Simulation summary

HSE06@PBE run on NbKS2 (P63/mmc, no. 194), (11-20) slab, 6.8 Å slab (remark: doubtful: the step to a band edge, which was taken from another method's bands, may not hold here) finished: computed lowest direct bandgap = 0.397 eV
PBEsol run on SrCrO4 (P21/c), (001) surface, 10.3 Å film (remark: doubtful) finished: computed lowest direct bandgap = 2.488 eV
HSE06@PBE run on SnGeO4 (P-421m), (100) surface, 9.2 Å film finished: computed lowest direct bandgap = 3.299 eV
vdW-DF-cx run on GaInAsSb (P3m1, no. 156), (11-20) slab, 6.5 Å slab finished: computed lowest direct bandgap = 1.102 eV
HSE06@PBE run on ordered Ge0.5Si0.5O2 (P21, no. 4), (001) slab, 21.1 Å slab finished: computed lowest direct bandgap = 4.903 eV
HSE06@PBE run on Ga2TeSe (Cm), sheet, 1 layer finished: computed lowest direct bandgap = 2.243 eV [observed: GaTe0.5Se0.5 (alloy, monoclinic, C2/m): band gap = 1.8 eV (nanostructure, photoluminescence)]
HSE06@PBE run on zinc-blende GaAs (F-43m), (110) surface, 8.1 Å film finished: computed lowest direct bandgap = 1.739 eV [observed: bulk GaAs (cubic, F-43m): band gap = 1.42 eV (direct)]
PBE0@PBE run on Sn2CdO3 (C2/m, no. 12), (100) slab, 9.1 Å slab finished: computed lowest direct bandgap = 3.083 eV